At the HSEsol level, K₂WS₄ (space group Pnma) shows a calculated band gap of 2.6 eV.
According to DFT (PBEsol), Co₅B₂P (space group I4/mcm) has a largest atomic moment of 0.51 μB, a magnetisation of 0.30 T, a size of the spin polarisation at Fermi level of 50 % and a lead of parallel spins over the best other order of 6 meV per magnetic atom.
According to r2SCAN+U, Rb₂MnPdF₆ (space group Fm3̄m) has a volume of 16 Å³ per atom.
At the DFT (PBE) level, Sr₂CaRuO₆ (space group P2₁/c) shows a largest atomic moment of 0.95 μB, a magnetisation of 0.00 T, a size of the spin polarisation at Fermi level of 0.0 % and a lead of parallel spins over the best other order of -3 meV per magnetic atom.
At the optB86b-vdW level, SbSeI (space group Pnma) shows a magnetic moment of 0.0 μB per atom.
At the r2SCAN meta-GGA level, HfCo₄Si₂ (space group P4₂/mnm) shows a density of 8.97 g/cm³, an energy above competing phases of 79 meV/atom, a cohesive energy of 5.40 eV/atom and a states at Fermi level of 0.70 per eV per atom.
At the the RPA on the volume (on PBEsol's orbitals) level, HgGaBS4 (space group I-4) shows a volume by the RPA of 19.06 Å³ per atom.
According to HSE06 hybrid DFT, YCu₃Se₃ (space group R3̄) has a calculated band gap of 2.1 eV. Measurements on YCu3Se3 (trigonal, P-3) find a band gap of 0.88 eV (thermal gap from conductivity).
At the HSE06 hybrid DFT level, ScAlN2 (space group R-3m) shows a formation energy of -1.6 eV per atom.
At the r2SCANh level, RbMg8Se8Br (space group Amm2) shows a calculated band gap of 3.9 eV.
At the r2SCAN+rVV10 level, Y₆NiCl₁₀ (space group P1̄) shows a volume of 27 Å³ per atom.
According to r2SCAN linear response, Monte Carlo, CoS (space group F4̄3m) has a Néel temperature by linear response of 88 K. Experimentally, CoS (P63/mmc) has a Néel temperature of 358 K.
At the HSE06 hybrid DFT level, BaCa₂Sb₂ (space group P3̄m1) shows a calculated band gap of 1.7 eV.
According to r2SCAN+rVV10, RbCrMo₂O₈ (space group P3̄) has a calculated band gap of 2.5 eV.
At the r2SCAN meta-GGA level, Y₂Cu₂O₅ (space group Pna2₁) shows a formation energy of -2.5 eV per atom. Measurements on Y2Cu2O5 (Pna21) find a formation enthalpy of -2210 kJ/mol (powder, 298.15 K).
According to r2SCAN meta-GGA, UOsAl (space group Cmcm) has a magnetic moment of 0.0 μB per atom.